Computed values

With r²SCAN, we obtain for Gd2Si2O7 [C2/m] a largest spin moment on one atom of 6.751 μB.
Calculations on Ru substituting for Ag in delafossite AgInO2 [R-3m] (1 in 7) with DD-r2SCANH (remark: doubtful: differences from other cells or methods may come from unequal k-meshes, smearings or other settings) yield a largest spin moment on one atom of 1.738 μB.
Calculations on the (010) face of strontium silver vanadium telluride (SrAgVTe3) [P21/m, no. 11] (8.4 Å thick layer) with optPBE-vdW yield a largest spin moment on one atom of 2.176 μB.
With r²SCAN, we obtain for δ-manganese orthogermanate(010) surface (9.3 Å thick layer) (remark: not the ground state; doubtful: the result may have an error that comes from the set-up or the analysis) a largest spin moment on one atom of 4.325 μB.
Calculations on the (11-20) face of lithium niobium vanadium selenide (Li2NbVSe4) [P-6m2, no. 187] (3.4 Å thick layer) with r²SCAN yield a largest spin moment on one atom of 1.983 μB.
Calculations on a sheet of cadmium manganese bromide (CdMn2Br6) with GAM yield a largest spin moment on one atom of 4.532 μB.
With GGA-PBEsol, we obtain for YTiSi2O7 [C2, no. 5] a largest spin moment on one atom of 0.731 μB.
With v2-sregTM, we obtain for the (10-10) face of cesium vanadium molybdenum oxide (CsVMo2O8) [P-3m1, no. 164] (9.8 Å thick layer) a largest spin moment on one atom of 0.890 μB.
Calculations on RbMoPO5Cl(100) surface [P4/nmm, no. 129] (6.5 Å thick layer) with PBEsol+SOC yield a largest spin moment on one atom of 0.828 μB and a largest orbital moment on one atom, in size of 0.030 μB.
Calculations on the neutral O self-interstitial in Cs3SO4F [P-43m, no. 215] (36-atom supercell) with WC (remark: doubtful: differences from other cells or methods may come from unequal k-meshes, smearings or other settings) yield a largest spin moment on one atom of 1.509 μB.
Calculations on a neutral Mn monovacancy in lithium permanganate [Cmcm, no. 63] (48-atom supercell) with r²SCAN yield a largest spin moment on one atom of 0.648 μB.
With GGA-PBEsol, we obtain for the (101) surface of Gd2O2Te [I4/mmm] (3.7 Å film) a largest spin moment on one atom of 6.764 μB.
Calculations on MnO [R-3m] (under -3.6% of biaxial strain in the (0001) plane) with AM05+U yield a largest spin moment on one atom of 4.583 μB. In experiments on unstrained MnO (R-3m), the ordered moment is 4.61 μB (for Mn, 2 K, neutron powder diffraction).
Calculations on a neutral Cd monovacancy in sodalite-type Cd4Al6O12Te (46-atom supercell) with r²SCAN yield a largest spin moment on one atom of 0.574 μB.
With optB86b-vdW, we obtain for Sn4Ge4AsO15 [Imm2] a largest spin moment on one atom of 0.394 μB.
With GGA-PBEsol, we obtain for manganese indium hafnium oxide (MnIn2HfO6) [R3, no. 146] a largest spin moment on one atom of 4.323 μB.